formula; space group; system; lab value; method; lattice parameter a [Å]; cell length b [Å]; lattice constant c [Å]; mass per unit volume [g/cm^3]; nearest-neighbor distance averaged over all atoms [Å]; minimum distance from P to its nearest neighbors [Å]
orthorhombic NaGe3P3; #26; -1% biaxial strain in the (001) plane; NaGe3P3 (Pmc21): a = 3.628, b = 8.407, c = 10.332 Å (93 K, diffraction, on the paper's own axes); DFT (PBE); 3.633; 8.416; 10.62; 3.413; 2.455; 2.349